{"compound": "cubic MgPd2In", "space_group": "Fm-3m, #225", "method": "DFT (r2SCAN)", "discrepancy between the Pd d states below EF and those of Cu [eV]": 0.20}
{"compound": "monoclinic LuHfTaO6", "space_group": "Pc, #7", "system": "start: r²SCAN", "method": "G0W0@r²SCAN", "minimum direct band gap Eg (G0W0 on r2SCAN) [eV]": 6.15, "Eg,dir − Eg (G0W0 on r2SCAN) [eV]": 0.10}
{"compound": "hexagonal BaTaS3", "space_group": "P6_3/mmc, #194", "observed": "volume = 23.31 Å³/atom (diffraction)", "method": "r²SCAN+rVV10", "mean atomic volume [Å^3/atom]": 23.2}
{"compound": "tetragonal NiHf2N2", "space_group": "I4/mmm, #139", "method": "DFT-PBE", "mean atomic volume [Å^3/atom]": 11.9}